DFT results

DFT (PBE) predicts that hawleyite (CdS) (remark: doubtful) has an orientationally averaged electronic relative permittivity εr,∞ of 6.328. When it is measured, the electronic permittivity is 5.27 (zincblende).
DFT (PBEsol) gives In2O3 [C2/c] (remark: doubtful) an orientationally averaged electronic relative permittivity εr,∞ of 3.998 and a polarization-averaged long-wavelength refractive index of 2.000. When In2O3 (Ia-3) is measured, the electronic permittivity is 3.95 and the refractive index is 1.95 (at 1250 nm).
DFT (r2SCAN) gives trigonal In5GaP6 [No. 157] (remark: doubtful) an orientationally averaged electronic relative permittivity εr,∞ of 9.619.
DFT (PBE) gives trigonal CdZnSe2 [No. 156] (remark: doubtful) an orientationally averaged electronic relative permittivity εr,∞ of 7.777 and a polarization-averaged long-wavelength refractive index of 2.789.
DFT (PBEsol) gives rock-salt CsH [Fm-3m] an orientationally averaged electronic relative permittivity εr,∞ of 3.296, a polarization-averaged long-wavelength refractive index of 1.816 and a birefringence (ne − no) of 0.000. Experimentally, it has a refractive index of 1.28 (at 589 nm).
DFT (PBE) gives trigonal HgMg3S3Se [No. 156] (remark: doubtful) an orientationally averaged electronic relative permittivity εr,∞ of 5.300.
DFT (PBEsol) predicts that trigonal Cd4Mg2SeS5 [No. 156] (remark: doubtful) has an orientationally averaged electronic relative permittivity εr,∞ of 5.785 and a polarization-averaged long-wavelength refractive index of 2.405.
DFT (PBE) predicts that trigonal Cd2ZnS2Se [No. 156] (remark: doubtful) has an orientationally averaged electronic relative permittivity εr,∞ of 6.704 and a polarization-averaged long-wavelength refractive index of 2.589.
DFT (LDA) gives orthorhombic GeSnO4 [No. 65] (remark: doubtful) an orientationally averaged electronic relative permittivity εr,∞ of 4.473 and a polarization-averaged long-wavelength refractive index of 2.115.
DFT (PBEsol) predicts that tetragonal ZrOS [P4/nmm] (+2% uniaxial strain along [110]) (remark: doubtful) has an orientationally averaged electronic relative permittivity εr,∞ of 10.49 and a polarization-averaged long-wavelength refractive index of 3.239.
DFT (PBEsol) predicts that rock-salt LiCl [Fm-3m] has an orientationally averaged electronic relative permittivity εr,∞ of 3.082, a polarization-averaged long-wavelength refractive index of 1.756 and a birefringence (ne − no) of 0.000. Measurements on LiCl (Fm-3m) find an electronic permittivity of 2.7 (rocksalt, long-wavelength electronic) and a refractive index of 1.662 (at 589.3 nm, immersion method).
DFT (PBEsol) predicts that rhombohedral YGaN2 [No. 166] (fixed YInN2 cell) (remark: doubtful) has an orientationally averaged electronic relative permittivity εr,∞ of 10.26 and a polarization-averaged long-wavelength refractive index of 3.203.
r2SCAN+D3(BJ)-ATM predicts that HfTiO4 [Pmc21] has an orientationally averaged electronic relative permittivity εr,∞ of 3.438 and a polarization-averaged long-wavelength refractive index of 1.854. Measurements on HfTiO4 (orthorhombic, Pbcn) find a refractive index of 2.2 (film, at 550 nm, annealed, XPS Hf:Ti 0.38:0.62).
DFT (r2SCAN) predicts that trigonal InGa2ScN4 [No. 156] has an orientationally averaged electronic relative permittivity εr,∞ of 6.113.
DFT (PBEsol) gives HfGeO4 [P-4m2] (remark: doubtful) an orientationally averaged electronic relative permittivity εr,∞ of 5.787 and a polarization-averaged long-wavelength refractive index of 2.406.
DFT (PBE) predicts that B1 KCl has an orientationally averaged electronic relative permittivity εr,∞ of 2.292, a polarization-averaged long-wavelength refractive index of 1.514 and a birefringence (ne − no) of 0.000. When it is measured, the electronic permittivity is 2.13 (rock-salt, square of optical refractive index) and the refractive index is 1.454 (at 10600 nm).
DFT (PBEsol) gives cubic perovskite BaTiO3 an orientationally averaged electronic relative permittivity εr,∞ of 6.844, a polarization-averaged long-wavelength refractive index of 2.616 and a birefringence (ne − no) of 0.000. When BaTiO3 (Pm-3m) is measured, the refractive index is 2.4 (cubic perovskite, single crystal). When BaTiO3 (P4mm) is measured, the electronic permittivity is 5.76 (approximate, square of visible refractive index 2.4) and the size of the birefringence is 0.07 (single crystal).
DFT (PBE) gives trigonal Mg2CdZnO4 [No. 156] (under biaxial strain of +2.4% in the (11-20) plane) (remark: doubtful) an orientationally averaged electronic relative permittivity εr,∞ of 4.479 and a polarization-averaged long-wavelength refractive index of 2.116.
DFT (LDA) predicts that B3 AlSb has an orientationally averaged electronic relative permittivity εr,∞ of 11.87. Measurements on it find an electronic permittivity of 10.24 (300 K).
DFT (PBEsol) predicts that marcasite-type OsP2 (-2% axial strain in the [100] direction) (remark: doubtful) has an orientationally averaged electronic relative permittivity εr,∞ of 18.06 and a polarization-averaged long-wavelength refractive index of 4.250.
PBEsol+D4 gives trigonal MgZnO2 [No. 156] (at 10 GPa) an orientationally averaged electronic relative permittivity εr,∞ of 3.793 and a polarization-averaged long-wavelength refractive index of 1.948.
DFT (PBEsol) predicts that rock-salt CaSe [Fm-3m] has an orientationally averaged electronic relative permittivity εr,∞ of 5.841, a polarization-averaged long-wavelength refractive index of 2.417 and a birefringence (ne − no) of 0.000. In experiments on CaSe (Fm-3m), the electronic permittivity is 5.04 (rock-salt) and the refractive index is 2.274 (B1, at 589 nm).
PBEsol+D3(BJ) gives wurtzite BP [No. 186] (under biaxial strain of +1% in the (0001) plane) an orientationally averaged electronic relative permittivity εr,∞ of 9.284. Measurements on unstrained BP (zinc-blende, F-43m) find an electronic permittivity of 8.2.
DFT (PBEsol) gives anatase TiO2 [No. 141] (-2.25% axial strain in the [001] direction) an orientationally averaged electronic relative permittivity εr,∞ of 6.746, a polarization-averaged long-wavelength refractive index of 2.597 and a birefringence (ne − no) of -0.103. When unstrained TiO2 (anatase, I41/amd) is measured, the electronic permittivity is 6.25 (single crystal, from square of refractive index), the refractive index is 2.49 (visible) and the size of the birefringence is 0.073 (at 589 nm, uniaxial negative).
DFT (PBE) gives wurtzite ZnTe [No. 186] (remark: doubtful) an orientationally averaged electronic relative permittivity εr,∞ of 8.761. Measurements on ZnTe (sphalerite, F-43m) find an electronic permittivity of 7.28.
DFT (PBEsol) gives orthorhombic InAl2N3 [No. 71] an orientationally averaged electronic relative permittivity εr,∞ of 6.459 and a polarization-averaged long-wavelength refractive index of 2.542.
DFT (PBEsol) gives trigonal InAlN2 [No. 156] (remark: doubtful) an orientationally averaged electronic relative permittivity εr,∞ of 6.387.
DFT (LDA) gives zinc-blende AlAs (at 2 GPa) an orientationally averaged electronic relative permittivity εr,∞ of 9.423. In the lab, AlAs (zinc-blende, F-43m) at ambient pressure shows an electronic permittivity of 8.2.
DFT (PBEsol) gives Ag3VO4 [C2/c] (-2.25% biaxial strain in the (001) plane) (remark: doubtful) an orientationally averaged electronic relative permittivity εr,∞ of 7.273 and a polarization-averaged long-wavelength refractive index of 2.697.
DFT (LDA) predicts that anatase-type ZrO2 (+1% axial strain in the [001] direction) has an orientationally averaged electronic relative permittivity εr,∞ of 4.472, a polarization-averaged long-wavelength refractive index of 2.115 and a birefringence (ne − no) of -0.048. In the lab, unstrained ZrO2 (cubic, Fm-3m) shows a refractive index of 2.16. In the lab, unstrained ZrO2 (phase not stated) shows an electronic permittivity of 4.8 (from refractive index squared) and a size of the birefringence of 0.07.
DFT (PBE) gives AlN [F-43m] an orientationally averaged electronic relative permittivity εr,∞ of 4.582, a polarization-averaged long-wavelength refractive index of 2.140 and a birefringence (ne − no) of 0.000. In experiments on it, the electronic permittivity is 4.2 (zinc blende). In experiments on AlN (P63mc), the refractive index is 2.2.
PBE+D3(BJ) predicts that hexagonal SnO2 [No. 186] (under biaxial strain of +1.5% in the (0001) plane) (remark: doubtful) has an orientationally averaged electronic relative permittivity εr,∞ of 4.482. Measurements on unstrained SnO2 (rutile, P42/mnm) find an electronic permittivity of 3.9.